Simulation summary

Formula; Symmetry; System; Theory; Result; experiment
ordered In0.75Al0.25As0.75Sb0.25; Pmm2; S_Sb, 1 in 4; HSE06; "computed widest gap near the Fermi level 0.507 eV; computed gap between filled and empty levels 0.000 eV"; -
Sr2H2BrI; P4mm; neutral Sr vacancy (site 1 of 2), 24-atom cell; mTASK; "computed widest gap near the Fermi level 6.446 eV; computed gap between filled and empty levels 0.000 eV"; -
barium magnesium bismuth hydride (BaMgBiH); P3m1; Va_H^0, 32-atom cell; HSE06; "computed widest gap near the Fermi level 0.906 eV; computed gap between filled and empty levels 0.693 eV; net spin moment of the cell 1 μB; largest spin moment on one atom 0.115 μB"; -
ordered Ga2.5Al0.5N2P; P3; C_N (next to 1 Al and 3 Ga), 1 in 12; HSE06; "computed widest gap near the Fermi level 1.553 eV; computed gap between filled and empty levels 0.000 eV"; -
In2AlP3; Pm; Zn substituting for Al (site 2 of 2), 1 in 4; PBEsol; "computed widest gap near the Fermi level 1.179 eV; computed gap between filled and empty levels 0.000 eV"; -
barium hafnium titanium oxide (Ba3HfTi2O9); P-3m1; -; HSE06; "computed widest gap near the Fermi level 3.710 eV; computed gap between filled and empty levels 3.710 eV"; -
lanthanum oxide (LaO2); Immm; -; DD-RSH-CAM; "computed widest gap near the Fermi level 6.115 eV; computed gap between filled and empty levels 6.115 eV"; -
α-NiMoO4; C2/m; -; HSE06; "computed widest gap near the Fermi level 3.975 eV; computed gap between filled and empty levels 3.975 eV; largest spin moment on one atom 1.717 μB"; band gap 2.35 eV (monoclinic alpha-NiMoO4, powder, UV-Vis absorption), ordered moment 1.62 μB (for Ni, 1.5 K, neutron powder diffraction)
CaB2S4; Cc; -; HSE06; "computed widest gap near the Fermi level 3.571 eV; computed gap between filled and empty levels 3.571 eV"; -
MnC2N2S2; P-1; N_C^0, 28-atom cell; DD-RSH-CAM; "computed widest gap near the Fermi level 2.570 eV; computed gap between filled and empty levels 2.570 eV; net spin moment of the cell 1 μB; largest spin moment on one atom 4.626 μB"; undoped MnC2N2S2 (C2/m): band gap 4.2 eV (powder, diffuse reflectance)
B2NP; Pmc2_1; -; mTASK; "computed widest gap near the Fermi level 1.344 eV; computed gap between filled and empty levels 1.344 eV"; -
ScAgZrS4; Imma; O substituting for S (next to 1 Ag, 2 Sc and 1 Zr), 1 in 16; HSE06; "computed widest gap near the Fermi level 1.480 eV; computed gap between filled and empty levels 1.480 eV"; -